{"formula": "trigonal ordered MgS0.5Se0.5 (11-20)", "sg": "P3m1, No. 156", "case": "10.3 Å thin film", "xc": "PBEsol", "ionization energy [eV]": 6.10}
{"formula": "orthorhombic PdNi3", "sg": "Pmmm, No. 47", "xc": "PBEsol", "magnetization M [μ_B/atom]": 0.57, "expt.": "Ni0.75Pd0.25 (alloy, Fm-3m): saturation moment per atom 0.59 μB"}
{"formula": "monoclinic CsKPbO3", "sg": "P21/m, No. 11", "xc": "HSE03", "remark": "doubtful: it includes the strain energy of another functional's geometry", "mixing energy relative to Cs2PbO3 and K2PbO3 in the Cmcm structure [meV/atom]": -22.62}
{"formula": "AlAs (aluminium arsenide)", "xc": "r2SCAN", "remark": "doubtful: it includes the strain energy of another functional's geometry", "enthalpy of formation [eV atom⁻¹]": -0.63, "expt.": "formation enthalpy -29 kcal/mol, or -0.629 eV/atom"}